DFT results

BEEF-vdW gives Sb5O7I (P21/c) a formation energy of -1.23 eV per atom.
As measured, Co2VGa (Fm-3m) has a volume of 12.08 Å³/atom (diffraction). vdW-DF-cx predicts that Co2VGa (Fm-3m) has a volume of 11.6 Å³ per atom.
BEEF-vdW predicts that EuSe2 (I4/mcm) has a volume of 27.4 Å³ per atom.
In the lab, RbBH4 (Fm-3m) shows a bulk modulus of 14.5 GPa. HSE06 predicts that cubic RbBH4 (F-43m) has a bulk modulus of 13 GPa.
Measurements on Rh2Y (Fd-3m) find a volume of 17.29 Å³/atom (diffraction). BLYP gives Rh2Y (Fd-3m) a volume of 18.7 Å³ per atom.
As measured, LaNi12B6 (Cmc21) has a volume of 10.37 Å³/atom (diffraction). revPBE+D3 predicts that LaNi12B6 (Cmc21) has a volume of 9.9 Å³ per atom.
LAK gives MnB4 (P21/c) a formation energy of -0.10 eV per atom.
Experiment gives Al2ZnO4 (Fd-3m) a formation enthalpy of -2071 kJ/mol (298 K). HSE06+D3 gives Al2ZnO4 spinel (Fd-3m) a formation energy of -2.82 eV per atom.
As measured, CaS (Fm-3m) has a highest zone-centre phonon of 229 cm⁻¹ (single crystal, infrared reflection). r2SCAN predicts that rock-salt CaS (remark: without LO-TO splitting) has a highest zone-center phonon of 228 cm⁻¹.
When GeS (Pnma) is measured, the static permittivity is 25.1 (along c). r2SCAN+rVV10 gives orthorhombic GeS a static dielectric constant of 17.9.
r2SCAN+D3 gives Ca12Al14O33 (I-4) a lattice constant a of 11.964 Å and a lattice constant c of 11.867 Å.
revPBE+D3 predicts that K2EuSiSe5 (P21/c) (remark: in its own antiferromagnetic order) has a magnetic moment of 0.00 μB per atom.
In the lab, Ta4CaO11 (P6322) shows a = 6.213, c = 12.265 Å (diffraction). PBEsol gives Ta4CaO11 (P6322) a lattice constant a of 6.203 Å and a lattice constant c of 12.295 Å.
revTPSS predicts that ZrSeS (P3m1) has a volume of 25.4 Å³ per atom.
In experiments on ZnSb2O6 (P42/mnm), a = 4.653, c = 9.28 Å (single crystal, X-ray diffraction). vdW-DF2 gives ordoñezite (ZnSb2O6) a lattice constant a of 4.827 Å and a lattice constant c of 9.625 Å.
In the lab, PbCl2 (Pnma) shows a band gap of 4.88 eV (orthorhombic, 298 K). CAM-B3LYP gives cotunnite (PbCl2) (Pnma) (on the r2SCAN+rVV10 structure) a computed band gap of 7.60 eV.
r2SCANh predicts that NbS2Cl2 (C2/m) has a formation energy of -1.26 eV per atom.
r2SCAN predicts that GdK3F6 (P21/c) has a volume of 18.9 Å³ per atom.
When La (P63/mmc) is measured, a = 3.77, c = 12.16 Å (α hcp). r2SCAN+D3 predicts that dhcp La (P63/mmc) has a lattice constant a of 3.734 Å and a lattice constant c of 11.875 Å.
revTPSS gives chalcopyrite AgAlSe2 (I-42d) a formation energy of -0.55 eV per atom.
vdW-DF-cx predicts that W5B21 (P63/m) has an isotropic shear modulus of 242 GPa, an isotropic Young's modulus of 567 GPa and an isotropic Poisson's ratio of 0.171.
vdW-DF2 gives ScAlO3 perovskite (Pnma) a formation energy of -3.59 eV per atom.
Experimentally, VMoO5 (P4/n) has an optical gap of 0.9 eV (direct allowed plot, lower of two edges, photoacoustic spectroscopy). PBE0 gives VMoO5 (P4/n) a computed least direct gap of 4.09 eV.
HSE06 gives La5Si3 (I4/mcm) a spin moment of La of 0.21 μB.
Experimentally, TeO2 (P41212) has a formation enthalpy of -77.69 kcal/mol, or -1.123 eV/atom (298 K). r2SCAN+rVV10, corrected for spin-orbit coupling gives α-TeO2 a formation energy of -1.10 eV per atom.
As measured, CsSnCl3 (Pm-3m) has an optical gap of 2.83 eV (at room temperature, by diffuse reflectance, on a powder). r2SCAN+D3 predicts that cubic CsSnCl3 (Pm-3m) has a computed least direct gap of 0.89 eV.
r2SCANh gives Pb3(B3O7)(NO3) (Pnma) (on the r2SCAN structure) a computed band gap of 4.34 eV.
As measured, GeI2 (P-3m1) has a = 4.249 Å (CdI2 type). BLYP gives CdI2-type GeI2 (P-3m1) (remark: it relaxed far from the starting structure) a lattice constant a of 4.455 Å and a lattice constant c of 12.757 Å.
As measured, YPtSb (F-43m) has a band gap of 0.16 eV (high-temperature resistivity). PBE0 gives YPtSb (F-43m) a computed least direct gap of 1.47 eV.
DD-RSH-CAM gives perovskite CoHoO3 (at the r2SCAN+U geometry) (remark: 4f levels left out) a computed least direct gap of 4.64 eV.
Experimentally, Pb (Fm-3m) has a longitudinal speed of sound of 1960 m/s (298 K, rolled), a transverse speed of sound of 700 m/s, or 0.7 km/s (rolled) and a Debye temperature of 88 K (fcc, 298 K). AM05 gives Pb (Fm-3m) a longitudinal speed of sound of 2.34 km/s, a transverse speed of sound of 1.06 km/s and a Debye temperature of 112 K.
Experimentally, AgCl (Fm-3m) has a refractive index of 2.071 (at 589.3 nm). r2SCAN0 predicts that rock-salt AgCl (Fm-3m) (remark: of the electrons alone, at long wavelengths) has a refractive index of 1.98 and a birefringence of 0.000.